First-principles data

When a sheet of GaSbSeTe2 is calculated with HSE03, the theoretical bandgap energy is 0.41 eV.
We ran r2SCAN+SOC on AlGaPSb [I-4m2, #119] (remark: doubtful: it includes the strain energy of another functional's geometry) and found that its energy relative to the Pmm2 ordering is -0.250 meV atom⁻¹.
When nickel phosphorus triselenide [C2/m, #12] is calculated with rev-vdW-DF2, the mean atomic volume is 21.1 A^3/atom.
We ran SCAN on Ru9Pt [P-6m2] (at 4.5 GPa) and found that its density of states within about 0.2 eV of the Fermi energy is 0.799 states/eV per atom.
In experiments on ZnSnO3 (R-3), the band gap is 3.7 eV (powder, optical absorption). We ran HSE06@PBE on ilmenite-type zinc tin trioxide [R-3, #148] and found that its theoretical minimum direct energy gap is 3.353 eV.
When RbLaAu4O8 [I-4] is calculated with MACE-MPA-0 (machine-learned potential), the enthalpy of formation is -1.08 eV/atom.
We ran HSE06 on CdZnSc4O8 [F-43m] (+4.5% shear strain between [110] and [001]) and found that its theoretical bandgap energy is 4.63 eV.
We ran r2SCAN on C15 CaIr2 [Fd-3m] (remark: without LO-TO splitting) and found that its top zone-centre optical mode is 238 cm-1.
We ran PBEsol on AlInO7Zn4 [P63/mmc, #194] and found that its theoretical minimum direct energy gap is 1.287 eV.
When CaO6Ru2Sr [I-42m, #121] (under uniaxial strain of +3% in the [100] direction, other dimensions fixed) is calculated with SevenNet-l3i5 (machine-learned potential), the E(ε) − E(0) is 7.098 meV atom⁻¹ and the uniaxial stress (+ tensile, − compressive) is 6.195 GPa.
When C2PTa [P3m1, #156] is calculated with PBE, the mean atomic volume is 14.6 A^3/atom.
We ran PBE on Co2NiSi3Ta3 [P3m1, #156] and found that its density ρ is 9.758 g cm⁻³, its average nearest-neighbor distance is 2.399 Å, its a is 3.954 Å, its lattice parameter c is 10.10 Å and its avg. NN distance at the Ta site (10 neighbors) is 2.728 Å.